When NbMoSi (#62) (10 GPa) is calculated with r²SCAN, the DOS within ~0.4 eV of E_F is 0.614 states/eV per atom.
We ran r²SCAN on C4H8N2Te4 (#12) and found that its DOS within ~0.4 eV of E_F is 0.087 states/eV per atom.
When Mg7CuO8 (#166) (10 GPa) is calculated with r²SCAN, the DOS within ~0.4 eV of E_F is 0.160 states/eV per atom, the degree of spin polarisation around E_F is -99.98 % and the maximum atom-resolved spin moment is 0.650 μB.
We ran MS1 on NbSn2PtTe7Se (#6) (uniaxial strain ε = -1.5% along [001]) and found that its DOS within ~0.4 eV of E_F is 0.512 states/eV per atom.
We ran PBEsol on CoZr4N5 (#87) (FM) and found that its DOS within ~0.4 eV of E_F is 0.327 states/eV per atom, its degree of spin polarisation around E_F is -18.99 % and its maximum atom-resolved spin moment is 2.071 μB.
When MoC (#194) is calculated with BEEF-vdW, the DOS within ~0.4 eV of E_F is 0.382 states/eV per atom.
We ran r²SCAN on CoNiSi4 (#59) (+3% (100) biaxial strain) and found that its DOS within ~0.4 eV of E_F is 0.196 states/eV per atom and its mean in-plane stress σ_∥ (positive = tensile) is 9.198 GPa.
We ran PBEsol on VSiC2 (P3m1) (+1% uniaxial strain along [11-20], other dimensions held) and found that its DOS within ~0.4 eV of E_F is 0.386 states/eV per atom, its ΔE vs. the undeformed cell is 1.292 meV atom⁻¹ and its uniaxial stress (tension positive) is 3.714 GPa.
We ran r²SCAN on MnH2 (#139) (5 GPa) (remark: not the ground state) and found that its DOS within ~0.4 eV of E_F is 0.303 states/eV per atom, its maximum atom-resolved spin moment is 3.142 μB and its m_L (most magnetic element) is 0.006 μB.
When L10 PtCo (P4/mmm) is calculated with PBEsol (remark: not the ground state), the DOS within ~0.4 eV of E_F is 1.561 states/eV per atom, the maximum atom-resolved spin moment is 1.505 μB, the magnetocrystalline anisotropy energy (MAE, easy axis positive) is -0.311 meV atom⁻¹, the MAE density (easy axis if positive) is -3.896 MJ/m³ and the m_L (most magnetic element) is 0.054 μB. When PtCo (P4/mmm) is measured, the ordered moment is 1.7 μB (for Co, on a powder) and the magnetic anisotropy constant is 4.9 MJ/m³.
We ran r²SCAN on LaNi7O12 (#204) (remark: doubtful) and found that its DOS within ~0.4 eV of E_F is 0.260 states/eV per atom and its degree of spin polarisation around E_F is 18.87 %.
When Mo6Co7 (#166) is calculated with HLE17, the DOS within ~0.4 eV of E_F is 1.209 states/eV per atom, the degree of spin polarisation around E_F is -23.60 % and the maximum atom-resolved spin moment is 1.747 μB.
When Sn2In2Te5 (#156) (ordered P3m1 structure with 21% unlike-atom pairs) is calculated with rev-vdW-DF2, the DOS within ~0.4 eV of E_F is 0.406 states/eV per atom and the energy difference ΔE with respect to the P-3m1 arrangement having 29% dissimilar-atom pairs is -3.111 meV atom⁻¹.
When Co2In3MnS8 (#166) is calculated with PBEsol, the DOS within ~0.4 eV of E_F is 0.623 states/eV per atom, the degree of spin polarisation around E_F is -49.56 % and the maximum atom-resolved spin moment is 2.608 μB.
When Mn3CoFe6Ni6 (I4mm) (-1.5% uniaxial strain along [001]) is calculated with r²SCAN, the DOS within ~0.4 eV of E_F is 0.668 states/eV per atom, the degree of spin polarisation around E_F is -52.31 % and the maximum atom-resolved spin moment is 3.607 μB.
We ran r2SCAN+D3(BJ) on TaSn3S7Te (#156) and found that its DOS within ~0.4 eV of E_F is 0.316 states/eV per atom.
When Cu6Hf2TaAs6 (P-31m) is calculated with r²SCAN, the DOS within ~0.4 eV of E_F is 0.334 states/eV per atom.
When LaTa2Fe3 (P4/mmm) (no spin) is calculated with r²SCAN, the DOS within ~0.4 eV of E_F is 0.698 states/eV per atom.
We ran PBEsol on Mo4Cr3WMn4Mg4 (#215) (remark: doubtful) and found that its DOS within ~0.4 eV of E_F is 0.694 states/eV per atom, its degree of spin polarisation around E_F is -42.66 % and its maximum atom-resolved spin moment is 2.009 μB.
We ran r²SCAN on Ta2Co3Si (#194) and found that its DOS within ~0.4 eV of E_F is 0.925 states/eV per atom, its G_Hill is 138.9 GPa, its VRH Young's modulus is 355.2 GPa, its elastic constant C11 is 488.8 GPa, its elastic constant C12 is 147.2 GPa and its elastic constant C13 is 161.4 GPa.
We ran TM on GeAs2S2Te2 (#25) (at the lattice parameters of GeSb2S2Te2) and found that its DOS within ~0.4 eV of E_F is 0.295 states/eV per atom.
When Cu3Ag6In2 (C2/m) is calculated with MS1, the DOS within ~0.4 eV of E_F is 0.287 states/eV per atom.
When ZnSbAs (#198) (1 GPa) is calculated with TPSS, the DOS within ~0.4 eV of E_F is 0.518 states/eV per atom.
When La6InSe8 (#225) is calculated with PBEsol+U+SOC, the DOS within ~0.4 eV of E_F is 0.411 states/eV per atom.